DFT results

When NOTa (I4_1md) ((001)-plane biaxial strain: -4.5%) is calculated with DFT (r2SCAN), the computed smallest direct gap is 2.627 eV. Measurements on unstrained NOTa (C2/m) find a smallest direct gap of 2.59 eV (powder, optical).